Simulation summary

Measurements on unstrained LiZnP (F-43m) find a volume of 16.08 Å³/atom (diffraction). According to DFT (PBEsol), half-Heusler lithium zinc phosphide (+0.75% uniaxial strain parallel to [110]) has a volume of 15 Å^3/atom.

In the lab, unstrained SrKCO3F (P-6m2) shows a volume of 16.07 Å³/atom (293 K, diffraction). At the PET-MAD-S 1.6+D3(BJ) (machine-learned potential) level, hexagonal SrKCO3F (P-6m2) (-0.75% uniaxial strain parallel to [0001]) shows a volume of 16 Å^3/atom.

At the MEAM (force field) level, orthorhombic Ni6Co3FeMn2 (Pmm2) shows a Voigt–Reuss–Hill shear modulus of 77.95 GPa, a Hill-averaged Young's modulus of 205.6 GPa, a νH of 0.319, a longitudinal sound velocity vl (polycrystalline) of 5.859 km/s, a transverse sound velocity vt of the polycrystalline aggregate of 3.022 km/s and a Debye temperature ΘD from the average sound velocity of 449.4 K.

According to MEAM (force field), orthorhombic NiFeMn (Imm2) (under biaxial strain of -1.2% in the (001) plane) has a strain-induced change in total energy of 2.698 meV atom⁻¹ and a mean in-plane stress σ∥ (positive = tensile) of -3.067 GPa.

According to PBE+D3(BJ), hexagonal MoWS4 (P-6m2) (-2.4% uniaxial strain parallel to [11-20]) has a lattice constant c of 12.14 Å, a density of 6.619 g/cm^3, an average nearest-neighbor distance ⟨dNN⟩ of 2.391 Å, a shortest S–neighbor distance in the first coordination shell of 2.387 Å, a longest center-to-vertex distance in the S coordination polyhedron of 2.414 Å and a ⟨ε⊥⟩ of 0.403 %.

According to r2SCAN+SOC, fcc palladium has a near-Fermi-level density of states (DOS, window half-width ≈ 0.2 eV) of 2.018 states/eV per atom and a mean Fermi velocity ⟨vF⟩ of 2.877 10⁵ m/s.

According to LAK, tetragonal scandium orthoniobate (ScNbO4) (P-4m2) has a volume of 11 Å^3/atom.

According to GW (G₀W₀@PBEsol), cubic ScIn3N4 (P-43m) has a computed minimum direct band gap of 1.581 eV.

At the DFT (PBE) level, bcc wolfram shows a mean Fermi velocity ⟨vF⟩ of 7.877 10⁵ m/s.

At the MACE-MPA-0 (machine-learned potential) level, orthorhombic Ni2Co3Si10 (Immm) shows a Voigt–Reuss–Hill shear modulus of 66.19 GPa, a Hill-averaged Young's modulus of 177.7 GPa, a νH of 0.343, a longitudinal sound velocity vl (polycrystalline) of 7.548 km/s, a transverse sound velocity vt of the polycrystalline aggregate of 3.693 km/s and a Debye temperature ΘD from the average sound velocity of 523.7 K.

According to DFT (PBE), rhombohedral Pb2TlCsF6 (R3) (under biaxial strain of -1% in the (0001) plane) has a volume of 22 Å^3/atom.

At the vdW-DF2 level, tetragonal NiCo2Si6 (I4/mmm) (under biaxial strain of +0.8% in the (110) plane) shows a volume of 14 Å^3/atom.

At the vdW-DF level, monoclinic RuPd3Pt2Si3 (Pm) (-2.25% [100] uniaxial strain, lateral dimensions fixed) shows a near-Fermi-level density of states (DOS, window half-width ≈ 0.2 eV) of 0.391 states/eV per atom.

At the revPBE level, Pb2CGe (R3m) shows a ΔEf of 0.9 eV per atom.

According to DFT (PBE), InGa2As2P (P3m1) has a ΔEf of -0.3 eV per atom.

According to DFT-LDA, trigonal BAlPSb (P3m1) has a lowest Γ-point phonon frequency excluding acoustic modes (imaginary reported as negative) of 90.68 cm⁻¹.

According to MACE-MPA-0 (machine-learned potential), monoclinic Sn2Ge4Se3Te3 (Cm) has a ΔEf of -0.2 eV per atom.

According to optB88-vdW, KCo2Mg9 (P6/mmm) (on the lattice of KCo2In9) has a computed VBM–CBM gap of 0.0 eV.

According to DFT (PBE), hexagonal SnGe (P63mc) (under biaxial strain of +2.4% in the (11-20) plane) has a lowest Γ-point phonon frequency excluding acoustic modes (imaginary reported as negative) of 40.38 cm⁻¹.

According to GW (G₀W₀@PBE), trigonal SiH (P-3m1) (under biaxial strain of -1% in the (0001) plane) has a computed VBM–CBM gap of 3.0 eV.

At the DFT (PBE) level, a 2D sheet of PbZrPBr shows an E_vac − EF of 4.2 eV.

According to DFT (PBEsol), tetragonal In2PAs (P-4m2) (+2.25% [001] uniaxial strain, lateral dimensions fixed) has an average nearest-neighbor distance ⟨dNN⟩ of 2.596 Å, a shortest In–neighbor distance in the first coordination shell of 2.581 Å and a longest center-to-vertex distance in the In coordination polyhedron of 2.640 Å.

According to DFT (PBEsol), Al3InN4 (I4/mmm) (-1.2% uniaxial strain along [001]) has a ⟨ε⊥⟩ of 0.373 %.

According to r2SCAN meta-GGA, MnFeCo3Ni3 (P-4m2) (remark: doubtful: two programs disagree under PBEsol) has a spin polarisation near the Fermi level of -47.96 %.

According to r2SCAN meta-GGA, ZrHfCN (Cm) has a volume of 12 Å^3/atom.

In the lab, TiB2 (P6/mmm) shows a volume of 8.59 Å³/atom (diffraction). At the r2SCAN meta-GGA level, AlB2-type titanium diboride (P6/mmm) shows a volume of 9 Å^3/atom.

At the DFT (PBEsol) level, rhombohedral Cu3YTe3 (R-3) shows a volume of 23 Å^3/atom.

At the HSE06 hybrid DFT level, rhombohedral VLi7O6 (R3) shows a computed VBM–CBM gap of 3.2 eV.

At the PET-MAD-S 1.6 (machine-learned potential) level, monoclinic YSc2N3 (C2/m) shows a volume of 12 Å^3/atom.

According to PET-MAD-S 1.6 (machine-learned potential), orthorhombic Al2CuAg2 (Immm) (under biaxial strain of -1% in the (001) plane) has a volume of 15 Å^3/atom.

At the DFT (PBE) level, cubic perovskite VSrO3 (spin-polarized, FM) (remark: doubtful) shows a net spin moment of 0.1 μB per atom.

At the HSE06 hybrid DFT level, trigonal Al3P2As (P3m1) shows a computed minimum direct band gap of 3.123 eV.